DFT results

Crystal	Space group	Case	Method	Volume per atom [Å³/atom]	experimental value
HfTiC	R3m	-	PET-MAD-S 1.6 (machine-learned potential)	14.7	-
YB6	Pm-3m	+1.5% biaxial strain in the (001) plane	DFT (r2SCAN)	10.0	-
γ-TiAl	P4/mmm	at 8 GPa	PET-OMat-S (machine-learned potential)	15.2	-
rock-salt AgCl	Fm-3m	at 2 GPa	PBE+D3(BJ)	20.4	AgCl (Fm-3m) at ambient pressure: volume 21.33 Å³/atom (diffraction)
Ag3Al	Fm-3m	-	DFT (PBE)	17.2	-
ordered Ga0.5Al0.5Sb	R3m	-	DFT (PBEsol)	29.0	-
AlZrCN	R3m	-	DFT (r2SCAN)	11.0	-
ordered ZnS0.5Te0.5	R3m	+2.25% biaxial strain in the (0001) plane	PBE+D3(BJ)	24.3	-